- ordered Hf<sub>0.25</sub>Zr<sub>0.25</sub>Ti<sub>0.5</sub>W<sub>2</sub> [P3m1]: PBE B<sub>0</sub> 215 GPa
- selenium (Se) [P3<sub>1</sub>21], point defect Va<sub>Se</sub><sup>0</sup>, biaxial ε<sub>∥</sub> = -0.8% on (0001), 27 atoms/cell: PBE mean outward NN displacement Δr around the defect -0.049 Å, largest displacement of a host atom 0.120 Å
- SnGeSiN<sub>4</sub> [Cc], point defect Li<sub>i</sub><sup>0</sup>, 28-atom simulation cell: PBEsol largest displacement of a host atom 0.208 Å
- Nb2SSe3, sheet: optB86b-vdW (remark: doubtful) average DOS within approximately ±0.4 eV of the Fermi level 0.673 states/eV per atom
- AgCuZn<sub>2</sub> [P4/mmm]: WC atomic volume 14 A^3/atom
- rock-salt HfN [Fm-3m], (001) surface, 6.8 Å film: PBE surface energy 1.4 J/m2
- Fe2Co [Fmmm], (100) surface, 5.7 Å film: PBE (remark: doubtful) average DOS within approximately ±0.2 eV of the Fermi level 1.065 states/eV per atom
- VMoCo<sub>2</sub>Si<sub>2</sub> [P-4m2], point defect Co<sub>V</sub><sup>0</sup>, 24-atom cell, chemical potentials of the pure elements: PBE energy of formation 0.7 eV
- C49 hafnium digermanide (001), 3.8 Å thick layer: MACE-MPA-0 (machine-learned potential) surface energy 1.2 J/m2
- B1 zinc oxide: r2SCAN B<sub>0</sub> 193 GPa; vs expt.: bulk modulus = 202.5 GPa (powder, 300 K, high-pressure X-ray diffraction)
- ZnSiPAs [Cc], (010) surface, 3.9 Å film: r2SCAN ⟨d<sub>NN</sub>⟩ 2.248 Å, vertical distance between the film's topmost and bottommost nuclei 2.965 Å, smallest interatomic separation 2.157 Å
- Nb<sub>2</sub>TaCN<sub>2</sub> [I4mm]: optB88-vdW average DOS within approximately ±0.4 eV of the Fermi level 0.404 states/eV per atom
- In<sub>3</sub>NP<sub>2</sub> (11-20) [P3m1], 7.9 Å thick layer: PBEsol CBM depth below vacuum 4.5 eV
- silver arsenate (Ag<sub>3</sub>AsO<sub>4</sub>) [P-43n], point defect Xe<sub>i</sub><sup>0</sup>, 32-atom simulation cell: PBEsol average DOS within approximately ±0.4 eV of the Fermi level 0.214 states/eV per atom
- wolframite InTaO4 [P2/c], (001) surface, 5.2 Å film: PBE CBM depth below vacuum 4.3 eV
- WSSe [P-3m1]: PET-MAD-S 1.6+D3(BJ) (machine-learned potential) atomic volume 19 A^3/atom
- BP [P-6m2]: HSEsol calculated widest band gap in the vicinity of the Fermi level 1.034 eV, calculated occupied-unoccupied gap 1.034 eV; vs expt.: BP (phase not stated): band gap = 2.1 eV (indirect, approximate)
- magnesium (Mg) [Fm-3m], point defect Va<sub>Mg</sub><sup>0</sup>, 36-atom simulation cell: PBEsol mean outward NN displacement Δr around the defect -0.026 Å, largest displacement of a host atom 0.030 Å
- InAl2P2As [P3m1], (11-20) surface, 8.0 Å film: LDA CBM depth below vacuum 4.5 eV
- ordered Sn<sub>0.25</sub>Si<sub>0.75</sub>C [P-43m]: PET-OMat-S+D3(BJ) (machine-learned potential) atomic volume 12 A^3/atom
- InScAl<sub>2</sub>O<sub>6</sub> (001) [P2<sub>1</sub>/c], 10.3 Å thick layer: PBEsol ionization potential (IP) 7.0 eV
- bismuth oxyselenide (Bi<sub>2</sub>O<sub>2</sub>Se) [I4/mmm], (101) face, 11.1 Å thick layer: PBEsol ionization potential (IP) 4.6 eV; vs expt.: Bi2O2Se (I4/mmm): ionisation energy = 5.1 eV (n-type, valence band level)
- TiAl<sub>4</sub>, (001)-oriented slab, film thickness ~10 Å, {310}-oriented with respect to the parent cubic axes, Ni in place of the outermost Al: PBE ⟨d<sub>NN</sub>⟩ 2.521 Å, z<sub>max</sub> − z<sub>min</sub> of the atomic positions 7.803 Å, distance from a substituent to the closest unsubstituted atom of the slab 2.430 Å
- wurtzite ZnS [P63mc], neutral S vacancy, 36-atom cell, Zn-rich: PBEsol energy of formation 2.1 eV